HSE06 run on BaIn₂Mg₂Na (P3̄m1) (remark: without LO-TO splitting) finished: highest Γ-point phonon frequency = 212 cm-1
DD-r2SCANH run on Al₂S₃ (I4₁md) finished: calculated bandgap = 5.25 eV; vs experiment: Al2S3 (α, P61): band gap 4.1 eV (300 K)
r2SCAN+D3(BJ)-ATM run on Cs₆OTe₂ (P3̄m1) finished: total (electronic + ionic) dielectric constant = 10.1
B1WC run on HgKLiS₂ (I4̄m2) finished: calculated minimum direct energy gap = 1.971 eV
r2SCAN run on Mo₂P₄TaZr (Amm2) finished: resistivity ρ at 300 K = 32.6 micro-ohm cm
r2SCAN run on Ag₂CdSe₄Si (I4̄2m) finished: wavenumber of the lowest-lying optical phonon at the Brillouin zone centre (negative if imaginary) = 27.41 cm-1, Tr(κ_L)/3 at 300 K = 0.543 W m-1 K-1, lattice contribution to the thermal conductivity normal to the c axis at 300 K = 0.587 W m-1 K-1, phonon thermal conductivity along the c-axis at 300 K = 0.453 W m-1 K-1, κ_l,avg (300 K, no isotope scattering) = 0.545 W m-1 K-1
r2SCAN run on Au₂MgS₄Si (Pmn2₁) finished: volume = 21.9 Å3/atom
OFR2 run on Ir₂Si₃ (P3̄m1) finished: E_form = -0.42 eV/atom
N12 run on CaF2 (Fm-3m), +2% biaxial strain in the (110) plane finished: volume = 13.5 Å3/atom; vs experiment: unstrained CaF2 (Fm-3m): volume 13.59 Å³/atom (diffraction)
HSEsol run on NbCu2 (I4/mmm), on the lattice of NbPt2 finished: calculated bandgap = 0.00 eV
HISS run on CuNiSb₂ (P3̄m1) finished: DOS near E_F (about ±0.2 eV) = 0.282 states/eV per atom, average Fermi velocity = 9.252 10⁵ m/s
r2SCAN run on NbRu2Ga (Fm-3m), on the lattice of VRu2Ga (remark: without LO-TO splitting) finished: highest Γ-point phonon frequency = 280 cm-1
r2SCAN run on C₄NbSiZr₂ (P3m1) finished: wavenumber of the lowest-lying optical phonon at the Brillouin zone centre (negative if imaginary) = 61.85 cm-1
PET-OMAD-S (machine-learned potential) run on CaN₂Si (I4̄2d) finished: shear modulus (VRH average) = 73.19 GPa, isotropic Young's modulus in the Voigt–Reuss–Hill (VRH) scheme = 186.7 GPa, C11 = 335.6 GPa, C12 = 67.60 GPa, C13 = 108.7 GPa, C33 = 127.8 GPa
PBEsol run on RbMgCsF4 (I4mm) finished: wavenumber of the lowest-lying optical phonon at the Brillouin zone centre (negative if imaginary) = 70.13 cm-1, average high-frequency dielectric constant = 2.311, static refractive index n(0) averaged over directions = 1.520, Δn (n_e − n_o) = -0.013
r2SCAN run on Co₃Ni (P6̄m2) finished: volume = 10.6 Å3/atom